With r²SCAN, we obtain for In4Al2P3Sb3 (P3m1) (+0.8% uniaxial strain along [11-20]) a mean atomic volume of 29 Å3/atom.
With HSE, we obtain for TiAuB (P-3m1) a D(E) averaged from about 0.2 eV below to about 0.2 eV above EF of 0.298 states/eV per atom.
Calculations on alpha-Si3N4 (+4.5% shear strain between [0001] and [11-20]) with GFN1-xTB (tight binding) yield an energy relative to the unstrained structure of 5.933 meV atom⁻¹ and a τ of 3.699 GPa.
Calculations on TiSiO4 (F-43m) with LDA yield an electron band mass of 3.46 m0.
With GGA-PBEsol, we obtain for Cs3SeO4F (P-43m) (remark: doubtful: two programs disagree under PBEsol; without LO-TO splitting) a highest-frequency Γ mode without LO–TO splitting of 818 cm^-1.
Calculations on cubic Na3Sb (Fm-3m, #225) (+1% uniaxial strain along [001], other dimensions held) with GGA-PBEsol (remark: without LO-TO splitting) yield a highest-frequency Γ mode without LO–TO splitting of 164 cm^-1.
Calculations on LaGe (P2_1/m, #11) with r²SCAN yield a lattice constant a of 4.629 angstrom, a lattice constant b of 4.127 angstrom, a cell parameter along the c axis of 6.127 angstrom, a D_calc of 6.482 g/cc, an average nearest-neighbour interatomic distance of 2.944 angstrom and an average nearest-neighbor distance around Ge (CN = 9) of 3.121 angstrom.
With HSE, we obtain for ordered Mg0.75Zn0.25Se (R-3m, #166) a theoretical minimum vertical band gap of 2.193 eV and a reciprocal of the direction-averaged inverse hole effective mass of 0.550 m0.
Calculations on V3C2N (Immm) (+1% biaxial strain in the (001) plane) with GFN1-xTB (tight binding) yield an energy relative to the unstrained structure of 2.689 meV atom⁻¹ and a half-trace of the in-plane stress tensor (compression negative) of 3.591 GPa.
Calculations on Zr4Au (I4/mmm, #139) with MACE-MPA-0 (machine-learned potential) (remark: without LO-TO splitting) yield a highest-frequency Γ mode without LO–TO splitting of 177 cm^-1.
With optB86b-vdW, we obtain for Co2TaSi3 (P-4m2) a D(E) averaged from about 0.2 eV below to about 0.2 eV above EF of 0.415 states/eV per atom.
Experiment gives unstrained PbSe (rocksalt, Fm-3m) a band gap of 0.18 eV (82 K, optical absorption). With DD-r²SCANH+SOC, we obtain for rock-salt PbSe (Fm-3m, #225) (-1% biaxial strain in the (110) plane) (remark: doubtful: the gap is so narrow that the bands may be crossed or inverted) a theoretical Eg of 0.0 eV.
With MACE-MPA-0 (machine-learned potential), we obtain for Ga2AlInAs3Sb (Cm, #8) a bulk modulus B0 of 55 GPa.
Calculations on wurtzite InSb (P63mc) with rev-vdW-DF2 yield a minimum optical phonon frequency ω_min at the Γ point (imaginary modes negative) of 30.30 cm^-1.
Calculations on In2MnCdF6 (Fm-3m) (on the lattice of In2MnZnF6) with MACE-MPA-0 (machine-learned potential) (remark: without LO-TO splitting) yield a highest-frequency Γ mode without LO–TO splitting of 511 cm^-1.
Calculations on Rb3LuCl6 (R-3, #148) with HISS yield a theoretical Eg of 7.1 eV.